DFT results

We ran r2SCAN+rVV10+SOC on BaMgCu2 in R-3m and found that its volume is 24.4 Å³ per atom. We ran HSE06 on HfMnAu4 in P4/mmm and found that its volume is 17.9 Å³ per atom. When Nb2Mo3 in I4/mmm is calculated with r2SCAN+D3(BJ)+SOC, the volume is 16.2 Å³ per atom. We ran PET-OMAD-S (machine-learned potential) on Al4P2AsSb in P-42m and found that its volume is 23.0 Å³ per atom. We ran PET-MAD-S 1.6+D3(BJ) (machine-learned potential) on CsCu3Se2 in P-3m1 and found that its volume is 28.4 Å³ per atom. We ran HSE06 on Mo2TiSi3 in Amm2 (+1.5% uniaxial strain along [010]) and found that its volume is 14.2 Å³ per atom. We ran PBEsol on Li2CdSiSe4 in I-42m and found that its volume is 23.4 Å³ per atom. When ordered In0.5Ga0.5Se in Cm is calculated with HSE06, the volume is 28.3 Å³ per atom. We ran MS2 on TlPbGaF6 in P3 and found that its volume is 16.0 Å³ per atom. When ScVO4 in P2/c is calculated with r2SCAN, the volume is 10.2 Å³ per atom. In the lab, ScVO4 (I41/amd) shows a volume of 11.79 Å³/atom (296 K, diffraction). When HfGe2 in Fddd is calculated with PET-OMat-S (machine-learned potential), the volume is 17.9 Å³ per atom. As measured, HfGe2 (Cmcm) has a volume of 18.03 Å³/atom (diffraction). When chalcopyrite zinc silicon nitride is calculated with PET-OMat-S (machine-learned potential), the volume is 10.5 Å³ per atom. We ran r2SCAN on Na3TaSe3S in Cm and found that its volume is 31.0 Å³ per atom. When MgPt2In in I4/mmm ((001)-plane biaxial strain: +3%) is calculated with LDA, the volume is 16.2 Å³ per atom. When iridium diboride in Pmmn is calculated with PBEsol, the volume is 9.4 Å³ per atom. When Ga4AlAs3Sb2 in R3m is calculated with HSE06, the volume is 25.3 Å³ per atom. When LiSr2AuO4 in P4/mmm is calculated with PBEsol, the volume is 13.7 Å³ per atom. We ran PBEsol on CoPdNi2N in P4/mmm and found that its volume is 10.5 Å³ per atom. When GaGeIO6 in P312 is calculated with r2SCAN, the volume is 12.4 Å³ per atom. We ran r2SCAN on C15 NbCr2 in Fd-3m ([110] axis strained uniaxially by -1.2%) and found that its volume is 13.7 Å³ per atom. Measurements on unstrained NbCr2 (Fd-3m) find a volume of 14.13 Å³/atom (diffraction). When HgSnSe in Cmme ((001)-plane biaxial strain: +2%) is calculated with rev-vdW-DF2, the volume is 28.2 Å³ per atom. We ran r2SCAN+SOC on ScZnGa5 in P4/mmm and found that its volume is 17.6 Å³ per atom. We ran PBEsol on Ga2Al2B3Sb7 in I-4m2 and found that its volume is 23.8 Å³ per atom. When YCoRuP2 in F222 is calculated with LDA, the volume is 14.0 Å³ per atom.